Task: estimate the r2SCAN meta-GGA result for tetragonal In₅GaS₈ (No. 82) (+2% uniaxial deformation along [110]).
Answer: cell parameter along the c axis 7.839 angstrom, density 4.521 g/cm3, mean NN distance 2.467 angstrom, d_min(Ga–first shell) 2.322 angstrom, longest center-to-vertex distance in the Ga coordination polyhedron 2.322 angstrom and average transverse strain -0.492 %

Task: estimate the r2SCAN+D3(BJ) result for rhombohedral Rb₂ZrCl₆ (No. 148) (biaxially strained by +2.4% in the (112̄0) plane).
Answer: cell parameter along the c axis 17.89 angstrom, density 2.968 g/cm3, mean NN distance 2.702 angstrom, d_min(Zr–first shell) 2.469 angstrom, longest center-to-vertex distance in the Zr coordination polyhedron 2.478 angstrom and strain component in the direction normal to (112̄0) -1.305 %
As measured, unstrained Rb2ZrCl6 (Fm-3m) has a density of 2.94 g/cm³ (298 K).

Q: What does HSE06 hybrid DFT give for trigonal In₂Al₂PAs₃ (No. 156) (biaxially strained by -2.4% in the (101̄0) plane)?
A: The cell parameter along the c axis is 13.23 angstrom, the density is 4.637 g/cm3, the mean NN distance is 2.442 angstrom, the d_min(Al–first shell) is 2.341 angstrom, the longest center-to-vertex distance in the Al coordination polyhedron is 2.499 angstrom and the strain component in the direction normal to (101̄0) is 1.721 %.

Q: What does r2SCAN meta-GGA give for rhombohedral Be₂Mg₂Se₃Te (No. 160) (-2% uniaxial deformation along [11̄00])?
A: The cell parameter along the c axis is 40.44 angstrom, the density is 3.901 g/cm3, the mean NN distance is 2.367 angstrom, the d_min(Te–first shell) is 2.666 angstrom, the longest center-to-vertex distance in the Te coordination polyhedron is 2.742 angstrom and the average transverse strain is 0.537 %.

Q: What does HSE06 hybrid DFT give for PbO2 (I4/m) (-4.5% uniaxial strain along [110])?
A: The cell parameter along the c axis is 3.364 angstrom, the density is 7.769 g/cm3, the mean NN distance is 2.146 angstrom, the d_min(Pb–first shell) is 2.132 angstrom, the longest center-to-vertex distance in the Pb coordination polyhedron is 2.199 angstrom and the average transverse strain is 1.347 %.
Experiment gives unstrained PbO2 (P42/mnm) a density of 9640 kg/m³ (298 K).

Task: estimate the HSE06 hybrid DFT result for tetragonal Cs₂ThBr₅I (No. 107) (-1.6% uniaxial deformation along [100]).
Answer: cell parameter along the c axis 11.84 angstrom, density 4.320 g/cm3, mean NN distance 3.126 angstrom, d_min(Cs–first shell) 4.041 angstrom, longest center-to-vertex distance in the Cs coordination polyhedron 4.191 angstrom and average transverse strain 0.486 %

Task: estimate the r2SCAN meta-GGA result for rhombohedral NaScPb₂O₆ (No. 146) (biaxially strained by +1% in the (101̄0) plane).
Answer: cell parameter along the c axis 14.89 angstrom, density 7.149 g/cm3, mean NN distance 2.135 angstrom, d_min(Pb–first shell) 2.125 angstrom, longest center-to-vertex distance in the Pb coordination polyhedron 2.298 angstrom and strain component in the direction normal to (101̄0) -0.844 %

Task: estimate the r2SCAN meta-GGA result for tetragonal Nb₄N₅ (No. 87) (+0.75% uniaxial deformation along [100]).
Answer: cell parameter along the c axis 4.272 angstrom, density 7.204 g/cm3, mean NN distance 2.110 angstrom, d_min(N–first shell) 2.079 angstrom, longest center-to-vertex distance in the N coordination polyhedron 2.231 angstrom and average transverse strain -0.137 %
Measurements on unstrained Nb4N5 (I4/m) find a = 6.873, c = 4.298 Å (diffraction).

Task: estimate the r2SCAN meta-GGA result for hexagonal Ba₂Ga₃Si (No. 191).
Answer: cell parameter along the c axis 5.131 angstrom, density 5.095 g/cm3, mean NN distance 2.845 angstrom, d_min(Ba–first shell) 3.575 angstrom and longest center-to-vertex distance in the Ba coordination polyhedron 3.600 angstrom

Task: estimate the r2SCAN meta-GGA result for tetragonal TiNbVBi (No. 139) (biaxially strained by +1% in the (100) plane).
Answer: cell parameter along the c axis 12.09 angstrom, density 9.049 g/cm3, mean NN distance 2.796 angstrom, d_min(Bi–first shell) 2.952 angstrom, longest center-to-vertex distance in the Bi coordination polyhedron 3.024 angstrom and strain component in the direction normal to (100) -0.816 %

Q: What does HSE06+D3 give for orthorhombic F (No. 64) (at 1 GPa)?
A: The cell parameter along the c axis is 6.603 angstrom, the density is 2.272 g/cm3, the mean NN distance is 1.389 angstrom, the d_min(F–first shell) is 1.389 angstrom and the longest center-to-vertex distance in the F coordination polyhedron is 1.389 angstrom.
As measured, F2 (solid) at ambient pressure has a density of 1.9 g/cm³.

Q: What does r2SCAN meta-GGA give for trigonal NiCu₃In₂ (No. 164) (biaxially strained by +1.2% in the (101̄0) plane)?
A: The cell parameter along the c axis is 5.483 angstrom, the density is 9.148 g/cm3, the mean NN distance is 2.620 angstrom, the d_min(In–first shell) is 2.611 angstrom, the longest center-to-vertex distance in the In coordination polyhedron is 3.199 angstrom and the strain component in the direction normal to (101̄0) is -1.314 %.

Task: estimate the r2SCAN meta-GGA result for rhombohedral La₂AsTe (No. 166) (biaxially strained by -0.5% in the (112̄0) plane).
Answer: cell parameter along the c axis 22.28 angstrom, density 6.280 g/cm3, mean NN distance 3.104 angstrom, d_min(As–first shell) 3.045 angstrom, longest center-to-vertex distance in the As coordination polyhedron 3.059 angstrom and strain component in the direction normal to (112̄0) 0.388 %

Q: What does r2SCAN meta-GGA give for tetragonal Ga₄CO₄ (No. 82) (+1% uniaxial deformation along [110])?
A: The cell parameter along the c axis is 4.621 angstrom, the density is 5.053 g/cm3, the mean NN distance is 1.885 angstrom, the d_min(O–first shell) is 1.878 angstrom, the longest center-to-vertex distance in the O coordination polyhedron is 1.922 angstrom and the average transverse strain is -0.300 %.

Q: What does r2SCAN+D3(BJ) give for 3R-InSe (-0.8% uniaxial deformation along [112̄0])?
A: The cell parameter along the c axis is 25.36 angstrom, the density is 5.462 g/cm3, the mean NN distance is 2.640 angstrom, the d_min(In–first shell) is 2.640 angstrom, the longest center-to-vertex distance in the In coordination polyhedron is 2.786 angstrom and the average transverse strain is 0.218 %.
In experiments on unstrained InSe (rhombohedral, R3m), c = 25.05 Å (X-ray diffraction) and the density is 5.53 g/cm³.

Task: estimate the HSE06 hybrid DFT result for CaMg5As4 (P-3m1) (-3% biaxial strain in the (10-10) plane).
Answer: cell parameter along the c axis 13.43 angstrom, density 3.572 g/cm3, mean NN distance 2.663 angstrom, d_min(Ca–first shell) 2.992 angstrom, longest center-to-vertex distance in the Ca coordination polyhedron 3.082 angstrom and strain component in the direction normal to (101̄0) 2.346 %

Q: What does r2SCAN+D3(BJ) give for monoclinic ZrMo₂O₈ (No. 12) (remark: doubtful: two programs disagree under rVV10)?
A: The cell parameter along the c axis is 5.490 angstrom.

Task: estimate the r2SCAN meta-GGA result for rhombohedral InNiF₆ (No. 148) (-1.5% uniaxial deformation along [0001]).
Answer: cell parameter along the c axis 13.53 angstrom, density 4.669 g/cm3, mean NN distance 1.918 angstrom, d_min(In–first shell) 2.081 angstrom, longest center-to-vertex distance in the In coordination polyhedron 2.081 angstrom and average transverse strain 0.810 %

Task: estimate the r2SCAN meta-GGA result for hexagonal CaS (No. 194) (+1% uniaxial deformation along [112̄0]).
Answer: cell parameter along the c axis 6.900 angstrom, density 2.535 g/cm3, mean NN distance 2.866 angstrom, d_min(S–first shell) 2.866 angstrom, longest center-to-vertex distance in the S coordination polyhedron 2.875 angstrom and average transverse strain -0.224 %
Experimentally, unstrained CaS (Fm-3m) has a density of 2.61 g/cm³.

Q: What does r2SCAN meta-GGA give for rhombohedral GaBP₂ (No. 160) (biaxially strained by +1.5% in the (101̄0) plane)?
A: The cell parameter along the c axis is 17.88 angstrom, the density is 3.654 g/cm3, the mean NN distance is 2.085 angstrom, the d_min(Ga–first shell) is 2.262 angstrom, the longest center-to-vertex distance in the Ga coordination polyhedron is 2.372 angstrom and the strain component in the direction normal to (101̄0) is -0.670 %.

Task: estimate the r2SCAN meta-GGA result for trigonal NiAuPb₂ (No. 164) (biaxially strained by -2.4% in the (101̄0) plane).
Answer: cell parameter along the c axis 5.180 angstrom, density 12.97 g/cm3, mean NN distance 2.661 angstrom, d_min(Pb–first shell) 2.733 angstrom, longest center-to-vertex distance in the Pb coordination polyhedron 2.934 angstrom and strain component in the direction normal to (101̄0) 3.057 %

Task: estimate the r2SCAN meta-GGA result for wurtzite InN (No. 186) (biaxially strained by -4.5% in the (101̄0) plane).
Answer: cell parameter along the c axis 5.470 angstrom, density 7.191 g/cm3, mean NN distance 2.134 angstrom, d_min(In–first shell) 2.134 angstrom, longest center-to-vertex distance in the In coordination polyhedron 2.141 angstrom and strain component in the direction normal to (101̄0) 4.282 %
As measured, unstrained InN (wurtzite, P63mc) has a = 3.545, c = 5.703 Å and a density of 6810 kg/m³ (300 K).

Q: What does r2SCAN meta-GGA give for tetragonal MgZn₂SSe₂ (No. 119) (biaxially strained by +3% in the (100) plane)?
A: The cell parameter along the c axis is 17.57 angstrom, the density is 4.049 g/cm3, the mean NN distance is 2.452 angstrom, the d_min(Se–first shell) is 2.468 angstrom, the longest center-to-vertex distance in the Se coordination polyhedron is 2.590 angstrom and the strain component in the direction normal to (100) is -2.026 %.

Task: estimate the r2SCAN meta-GGA result for tetragonal TiNb₂Mn₃ (No. 123) (-1% uniaxial deformation along [100]).
Answer: cell parameter along the c axis 9.077 angstrom, density 8.008 g/cm3, mean NN distance 2.609 angstrom, d_min(Mn–first shell) 2.602 angstrom, longest center-to-vertex distance in the Mn coordination polyhedron 2.635 angstrom and average transverse strain 0.211 %